{"compound": "HfZrNb2W2", "space_group": "Pmma", "method": "PET-OMAD-S (machine-learned potential)", "lowest zone-centre optic mode frequency (negative when imaginary) [cm-1]": 84.02}
{"compound": "orthorhombic barium strontium zirconium oxide (BaSrZr₂O₆)", "space_group": "No. 63", "system": "(001) biaxial strain, ε = -0.8%", "method": "rigid-ion Morse (force field)", "atomic volume [Å³/atom]": 14}
{"compound": "SiO2", "space_group": "C2", "system": "-2% uniaxial strain along [010]", "method": "PBEsol", "calculated minimum direct energy gap [eV]": 5.777, "observed": "unstrained SiO2 (P42/mnm): optical gap = 8.75 eV (single crystal, 290 K, optical absorption threshold)"}
{"compound": "trigonal ordered Sn₀.₅Si₀.₅O₂", "space_group": "No. 164", "method": "rigid-ion Morse (force field)", "single-crystal elastic constant C44 [GPa]": 18.09}